Computed values

[r2SCAN meta-GGA] monoclinic F8In2Ra in C2/m, monoclinic: E_f = -3.19 eV/atom
[r2SCAN meta-GGA] Ti3W2MoB4 in Amm2: E_f = -0.68 eV/atom
[r2SCAN+rVV10] monoclinic AuBrF2 in C2/m, monoclinic: E_f = -0.86 eV/atom
[r2SCAN meta-GGA] tetragonal FePd3 in I4/mmm, tetragonal: E_f = -0.16 eV/atom [measured: FePd3 (Pm-3m): formation enthalpy = -63.99 kJ/mol (high-temperature direct synthesis calorimetry)]
[r2SCAN meta-GGA] monoclinic CuO8Tc2Tl in C2/m, monoclinic: E_f = -1.37 eV/atom
[r2SCAN+rVV10] Sr6TeSe5 in C2/m: E_f = -2.32 eV/atom
[r2SCAN+rVV10] orthorhombic Bi5Y in Cmmm, orthorhombic: E_f = -0.23 eV/atom
[r2SCAN meta-GGA] rhombohedral Mn3Nb in R-3m, rhombohedral: E_f = 0.08 eV/atom
[r2SCAN meta-GGA] CaIn6Sn5 in Immm: E_f = -0.04 eV/atom
[r2SCAN meta-GGA] tetragonal As2OSrTi2 in P4/mmm, tetragonal: E_f = -1.76 eV/atom
[r2SCAN meta-GGA] orthorhombic RbRhS3U in Cmcm, orthorhombic: E_f = -1.40 eV/atom
[r2SCAN meta-GGA] monoclinic NaO6Si2Y in P21/c, monoclinic: E_f = -3.16 eV/atom
[r2SCAN meta-GGA] Fe2NiSi in F-43m: E_f = -0.30 eV/atom
[r2SCAN+rVV10] monoclinic S4TiZr in C2/m, monoclinic: E_f = -1.63 eV/atom
[r2SCAN meta-GGA] orthorhombic AlSiSr2 in Amm2, orthorhombic: E_f = -0.42 eV/atom
[r2SCAN+rVV10] RbAgAl2I8 in P-3: E_f = -0.86 eV/atom
[r2SCAN+rVV10] CsPbBr2Cl in Cmcm: E_f = -1.59 eV/atom
[r2SCAN meta-GGA] tetragonal Nb2SbTi in P42/mmc, tetragonal: E_f = -0.36 eV/atom
[r2SCAN+rVV10] orthorhombic C2H2Cs2N10 in P212121, orthorhombic: E_f = -0.11 eV/atom
[r2SCAN+rVV10] triclinic C26H36Br2N4O6 in P-1, triclinic: E_f = -0.28 eV/atom
[r2SCAN meta-GGA] half-Heusler ErNiSb: E_f = -1.02 eV/atom
[r2SCAN+rVV10] Cs3CuCl5 in Ibam: E_f = -1.84 eV/atom
[r2SCAN meta-GGA] PrNdN2 in R-3m: E_f = -1.54 eV/atom
[r2SCAN+U] Sr2Ti2O5 in C2/m: E_f = -3.16 eV/atom